Q: What does HSE06@PBE give for tetragonal barium zirconium tin oxide (Ba2ZrSnO6) (space group P4/mmm) (-1.5% biaxial strain parallel to (100))?
A: The theoretical minimum direct band gap is 4.567 eV.
In experiments on unstrained BaZr0.5Sn0.5O3 (alloy, Pm-3m), the band gap is 4.2 eV (UV-vis diffuse reflectance at room temperature).

Task: estimate the MACE-MPA-0 (machine-learned potential) result for orthorhombic manganese vanadium oxide (MnVO4) (space group Cmcm) (-1.5% axial strain in the [100] direction) (remark: doubtful: it relaxed to a cell whose proportions differ from the given one's by over 8%).
Answer: E(ε) − E(0) 1.135 meV per atom and applied uniaxial stress (σ > 0 for tension) -1.861 GPa

Q: What does SevenNet-l3i5 (machine-learned potential) give for V2CO (space group R-3m) (-4.5% biaxial strain in the (0001) plane)?
A: The E(ε) − E(0) is 45.94 meV per atom and the mean in-plane stress (negative in compression) is -17.14 GPa.

Task: estimate the DFT (PBEsol) result for columbite-type Nb2MgO6 (remark: doubtful).
Answer: electron band mass 5.88 m_e

Task: estimate the PBEsol+D3 result for a sheet of InGaSe2 (remark: doubtful).
Answer: E_vac − E_CBM 4.1 eV

Task: estimate the DFT-LDA result for monoclinic Al4PAs2Sb (space group Pm) (+1.6% axial strain in the [001] direction).
Answer: electron band mass 0.25 m_e

Q: What does r2SCAN meta-GGA give for Ru2MnSn (space group Fm-3m) (remark: not the ground state)?
A: The B0 is 203 GPa.

Q: What does DFT (PBEsol) give for rhombohedral Ge5C3 (space group R3m) (at a pressure of 2 GPa)?
A: The cell volume per atom is 14 A^3/atom.

Q: What does DFT (PBEsol) give for trigonal CaCd2AsBi (space group P3m1)?
A: The cell volume per atom is 26 A^3/atom.

Task: estimate the DFT-LDA result for Sr2ZnN2 (space group I4/mmm) (+2% biaxial strain in the (100) plane, other dimensions held).
Answer: E(ε) − E(0) 9.415 meV per atom and mean in-plane stress (negative in compression) 4.026 GPa

Task: estimate the rVV10 result for graphite (C) (space group P63/mmc) (+2% biaxial strain in the (0001) plane) (remark: doubtful).
Answer: lowest ω_opt(Γ) (< 0 if imaginary) -47.73 1/cm

Task: estimate the DFT (PBEsol) result for a sheet of VReSe2S2 (+1% uniaxial strain in its plane, at right angles to a shortest lattice vector) (remark: doubtful).
Answer: ionisation energy 5.4 eV

Task: estimate the SevenNet-l3i5 (machine-learned potential) result for Sr2Cu5Cd5 (space group P-6m2).
Answer: B0 54 GPa

Q: What does r2SCAN meta-GGA give for orthorhombic hafnium zirconium oxide (Hf3ZrO8) (space group Amm2) (-0.8% biaxial strain parallel to (100))?
A: The E(ε) − E(0) is 1.615 meV per atom and the mean in-plane stress (negative in compression) is -2.610 GPa.

Task: estimate the DFT (PBE) result for TiNbO4 (space group I-4m2).
Answer: length of lattice vector a 3.924 angstrom, cell parameter along the c axis 9.799 angstrom, crystal density 4.507 g/cm³, mean NN distance 2.006 angstrom, shortest bond length from Nb to its first coordination sphere 2.004 angstrom and first-shell Nb bond distance (max.) 2.026 angstrom

Q: What does DFT-LDA give for monoclinic ZrHfI4Cl4 (space group P2)?
A: The lowest ω_opt(Γ) (< 0 if imaginary) is 31.09 1/cm.

Q: What does PBE+U give for monoclinic Eu2BO3Br (space group P21/c)?
A: The length of lattice vector a is 4.322 angstrom, the b lattice parameter is 9.219 angstrom, the cell parameter along the c axis is 13.21 angstrom and the β (conventional cell) is 99.60 degrees.

Q: What does PET-OMat-S (machine-learned potential) give for rhombohedral Ti3Mo3Cu7 intermetallic (space group R3m)?
A: The formation enthalpy is 0.1 eV atom⁻¹.

Task: estimate the PBE+U result for tetragonal cobalt niobium fluoride (CoNbF6) (space group P42/mcm).
Answer: net magnetization 0.2 μB/atom

Task: estimate the DFT (PBEsol) result for Ge2N2O (space group Imm2).
Answer: εs 8

Task: estimate the DFT (PBE) result for rhombohedral barium titanium sulfide (BaTiS3) (space group R3m).
Answer: formation enthalpy -1.6 eV atom⁻¹

Task: estimate the r2SCAN+D3(BJ) result for monoclinic Re4Se3Te5 (space group Pm).
Answer: formation enthalpy -0.1 eV atom⁻¹

Task: estimate the PBE+U result for monoclinic silver chromium aluminum oxide (Ag4Cr3AlO8) (space group C2/m).
Answer: net magnetization 0.2 μB/atom

Q: What does MEAM (force field) give for tetragonal Mn2CoFe intermetallic (space group P4/mmm)?
A: The B0 is 166 GPa.

Q: What does DFT (PBEsol) give for tetragonal KMgBi intermetallic (space group P4/nmm) ([100], [001] shear strain component = +1.5%)?
A: The E(ε) − E(0) is 0.229 meV per atom and the shear stress is 0.148 GPa.

Q: What does DFT (PBE) give for orthorhombic lead zinc selenide (Pb2ZnSe3) (space group Immm)?
A: The cell volume per atom is 27 A^3/atom.

Task: estimate the DFT (PBE) result for monoclinic tungsten molybdenum telluride (WMoTe4) (space group P21/m) ([010], [001] shear strain component = +3%).
Answer: electronic DOS in a window of about ±0.4 eV centered on the Fermi energy 0.329 states/eV per atom

Q: What does DFT (PBE) give for Sr2RuNbO6 (space group I4/m) (+1.6% biaxial strain in the (001) plane)?
A: The net magnetization is 0.1 μB/atom.

Q: What does DFT (PBEsol) give for CsCl-type AuCs (-1.2% axial strain in the [001] direction)?
A: The theoretical minimum direct band gap is 1.725 eV.

Q: What does optB88-vdW give for hexagonal W2NbTaS4Se4 (space group P-6m2) (+0.8% biaxial strain parallel to (0001))?
A: The theoretical electronic band gap is 0.0 eV.

Task: estimate the AM05 result for matlockite PbFCl.
Answer: theoretical electronic band gap 3.4 eV
Measurements on it find an optical gap of 4.59 eV (single crystal, transmission edge).

Q: What does GLLB-SC give for a freestanding sheet of InBiSe2Te (strained +0.5% along both in-plane axes)?
A: The theoretical electronic band gap is 1.6 eV.